Simulation summary

Crystal	Symmetry	System	Theory	Result	measured
delafossite copper aluminum oxide	R-3m	biaxially strained by -1.6% in the (0001) plane	r2SCAN meta-GGA	volume 9.6 Å³/atom	unstrained CuAlO2 (R-3m): volume 10.04 Å³/atom (diffraction)
Ga2 In1 N3	Cm	Cm chemical order, 50% hetero-pairs	DFT (PBEsol)	lattice constant a 17.10 Å; lattice constant b 3.284 Å; lattice constant c 5.725 Å; density 6.482 g/cm³; mean distance to the nearest neighbour 1.976 Å; β of the conventional cell 109.2 °	-